| compound | symmetry | system | experimental value | functional | result |
|---|---|---|---|---|---|
| Cd1 Se1 | - | sheet | - | PBE | ionization potential 5.12 eV |
| Ni2CuSn | Ama2 | -0.5% biaxial strain in the (001) plane | unstrained Ni2CuSn (Fm-3m): volume = 13.05 Å³/atom (diffraction) | PBEsol | volume 12.8 Å³ per atom |